Simulation summary

Calculations on dry ice (CO2) with PET-OMAD-S+D3(BJ) (machine-learned potential) yield an atomic volume of 14.7 Å³ per atom. When it is measured, the volume is 14.82 Å³/atom (150 K, diffraction).

With MACE-MPA-0 (machine-learned potential), we obtain for ScLu2TaO7 (#63) (remark: without LO-TO splitting) a highest-frequency Γ mode without LO–TO splitting of 901 cm⁻¹.

With GW (G₀W₀@r²SCAN), we obtain for PdTeO3 (#11) a computed minimum direct band gap of 2.101 eV and a median optical excitation energy of 6.683 eV.

Calculations on Au3In4 (#12) with TM yield an atomic volume of 22.4 Å³ per atom.

Calculations on CsK3S2 (#115) with DFT (PBEsol) yield an atomic volume of 35.5 Å³ per atom.

With MACE-MPA-0 (machine-learned potential), we obtain for CuSbSe (#31) a lowest Γ-point phonon frequency excluding acoustic modes (imaginary reported as negative) of 48.85 cm⁻¹.

Calculations on CoCuSb3 (P63mc) with MACE-MPA-0 (machine-learned potential) yield a bulk modulus B of 86 GPa.

With BEEF-vdW, we obtain for Mg2LuSbO6 (#146) a directionally averaged hole effective mass (harmonic mean) of 2.753 m_0, a Voigt–Reuss–Hill shear modulus of 82.05 GPa, an E_VRH of 206.5 GPa, an elastic constant C11 of 263.6 GPa and an elastic constant C12 of 102.3 GPa.

Calculations on HfZr2S2Te4 (#8) ((001) plane strained biaxially by -2.4%) with HSE06+D3(BJ) yield a computed bandgap energy of 0.00 eV.

Calculations on Mg3HgZn4Se8 (P3m1) (-2% biaxial strain in the (0001) plane) with DFT (PBEsol) yield an atomic volume of 24.0 Å³ per atom.

Calculations on Co3Sn2AgIn2 (#160) with r²SCAN+rVV10 yield a density of states N(E) averaged over approximately EF ± 0.2 eV of 0.617 states/eV per atom, a near-EF spin polarization of -35.63 % and a maximum local spin moment of 1.348 μ_B.

Calculations on Cd2Hg2ZnSe3S2 (Cm) (+1% biaxial strain in the (100) plane) with HSE06 hybrid DFT yield an atomic volume of 26.8 Å³ per atom.

Calculations on a freestanding sheet of GeBiSbSe4 with r2SCAN meta-GGA yield a computed minimum direct band gap of 0.958 eV.

With mBEEF, we obtain for Na2US3 (C2/m) (remark: doubtful: the cell isn't fully relaxed) a net magnetization of 0.33 μB/atom.

Calculations on Pd2NiIn (#123) with MACE-MPA-0 (machine-learned potential) yield a formation energy from the elements of -0.30 eV per atom.

Calculations on SrAu4Bi4 (#87) with HSE06 hybrid DFT yield a formation energy from the elements of -0.24 eV per atom.